Calculated properties

Measurements on RuAl (Pm-3m) find a formation enthalpy of -120 kJ/mol. Calculations on CsCl-type ruthenium aluminide with GGA-PBEsol yield a formation energy from the elements of -0.63 eV atom⁻¹.
With r2SCAN+rVV10, we obtain for orthorhombic Cu<sub>2</sub>CdSiS<sub>4</sub> in Pmn2<sub>1</sub> a formation energy from the elements of -0.64 eV atom⁻¹.
With GGA-PBEsol, we obtain for tetragonal Ca<sub>3</sub>BN<sub>4</sub> in P4/mmm a formation energy from the elements of -1.04 eV atom⁻¹.
With r2SCAN+rVV10, we obtain for orthorhombic ordered Rb<sub>0.5</sub>K<sub>0.5</sub>AuI<sub>2</sub> in I222 a formation energy from the elements of -0.85 eV atom⁻¹.
With r²SCAN, we obtain for tetragonal Rb<sub>3</sub>Ga<sub>4</sub>Al<sub>5</sub> in I-4m2 a formation energy from the elements of -0.09 eV atom⁻¹.
Calculations on PtCdBi in F-43m with r²SCAN yield a formation energy from the elements of -0.31 eV atom⁻¹.
With r²SCAN, we obtain for orthorhombic SrCa<sub>2</sub>CdO<sub>4</sub> in Cmmm a formation energy from the elements of -2.65 eV atom⁻¹.
With r²SCAN, we obtain for trigonal NbPt<sub>2</sub>Sn<sub>2</sub> in P3m1 a formation energy from the elements of -0.41 eV atom⁻¹.
Calculations on PaH2 in Fm-3m with r²SCAN yield a formation energy from the elements of -0.30 eV atom⁻¹.
Calculations on defect chalcopyrite zinc aluminum selenide with HSE yield a formation energy from the elements of -0.99 eV atom⁻¹.
Calculations on Sr(PF6)F in P4/nmm with r²SCAN yield a formation energy from the elements of -3.29 eV atom⁻¹.
Calculations on Hg9O in R-3m with r2SCAN+rVV10 yield a formation energy from the elements of -0.04 eV atom⁻¹.
Calculations on orthorhombic BaCaPt in Pnma with GGA-PBEsol yield a formation energy from the elements of -0.65 eV atom⁻¹.
Measurements on Cs2ThCl6 (P-3m1) find a formation enthalpy of -2128 kJ/mol (298 K, solution calorimetry in hydrochloric acid). Calculations on cubic Cs<sub>2</sub>ThCl<sub>6</sub> in Fm-3m with GGA-PBEsol yield a formation energy from the elements of -2.21 eV atom⁻¹.
With r²SCAN, we obtain for trigonal Ti<sub>3</sub>Ta<sub>2</sub>Sb in P-3m1 a formation energy from the elements of -0.19 eV atom⁻¹.
With r²SCAN, we obtain for cubic LuPt<sub>2</sub>Zn in Fm-3m a formation energy from the elements of -0.94 eV atom⁻¹.